With WC, we obtain for sphalerite zinc selenide (biaxial ε_∥ = +2.4%, (001) plane) an average electron effective mass of 0.09 m_0. When unstrained ZnSe (F-43m) is measured, the electron mass is 0.17 m_e.

With r2SCAN meta-GGA, we obtain for RbAgI2 (space group P-3m1) (P = 1 GPa) a theoretical band gap of 2.83 eV.

Calculations on Sn5S4Se6 (space group P-3m1) with HSE06 hybrid DFT yield a theoretical E_g^dir of 1.390 eV.

With GGA-PBE, we obtain for cubic BaZrO3 (space group Pm-3m) (-1% biaxial strain in the (111) plane) a lowest optical phonon frequency at Γ (imaginary shown as negative) of 82.80 1/cm, an ε_∞ (isotropic average) of 4.869, an orientationally averaged refractive index in the long-wavelength limit of 2.207 and a signed birefringence (n_ε − n_ω) of 0.012. As measured, unstrained BaZrO3 (Pm-3m) has an electronic permittivity of 4.

With HSE06 hybrid DFT, we obtain for Mg2ZnO3 (space group P3m1) (P3m1 ordering, 17% unlike pairs) a theoretical E_g^dir of 3.506 eV.

With TPSS, we obtain for Nb2WTiO8 (space group Pm) (remark: doubtful: it includes the strain energy of another functional's geometry) a ΔE_f of -2.48 eV/atom.

Calculations on K5Sr2Bi3 (space group I4/mmm) with GGA-PBEsol yield a ΔE_f of -0.55 eV/atom.

With PBE+D3(BJ), we obtain for CuGaSSe (space group P-3m1) a ρ of 4.952 g/cc, a mean NN distance of 2.384 Å, a unit-cell parameter a of 3.981 Å, a lattice parameter c of 11.94 Å and a mean Cu-site bond distance (CN = 4) of 2.340 Å.

With GLLB-SC, we obtain for a 2D form of platinum diselenide (-1.2% in-plane uniaxial strain perpendicular to the shortest lattice vector) a reciprocal of the direction-averaged inverse hole effective mass of 1.317 m_0.

Calculations on MgCu2SnSe4 (space group C2/m) with GGA-PBE yield a mean atomic volume of 21.1 Å³ per atom.

With BLYP, we obtain for Fe2CoPd5 (space group P4/mmm) (+0.75% biaxial strain in the (100) plane) a theoretical band gap of 0.00 eV.

With PET-OMat-S (machine-learned potential), we obtain for LaLuS3 (space group P3m1) a lowest optical phonon frequency at Γ (imaginary shown as negative) of 62.69 1/cm.

Calculations on SrMg2Sb2 (space group P-3m1) with PET-MAD-S 1.6 (machine-learned potential) yield a shear modulus (VRH average) of 26.33 GPa, a Hill-averaged Young's modulus of 64.08 GPa, a stiffness matrix element C11 of 74.33 GPa, a stiffness matrix element C12 of 22.66 GPa, a stiffness matrix element C13 of 19.99 GPa and a stiffness matrix element C33 of 66.32 GPa.

With WC, we obtain for CoNi2GeAl2 (space group P4mm) a net magnetization of 0.09 μB/atom.

Calculations on Ga2NP (space group P3m1) (on the lattice of Al2NP) with MACE-MPA-0 (machine-learned potential) (remark: without LO-TO splitting) yield a highest-frequency Γ mode without LO–TO splitting of 414 1/cm.

With DFT-LDA, we obtain for a 2D form of germanium selenide (+4.8% uniaxial strain along the shortest lattice vector) (remark: doubtful: the k-points may have missed a band edge, or a crossing of bands) an ionization energy of 4.74 eV.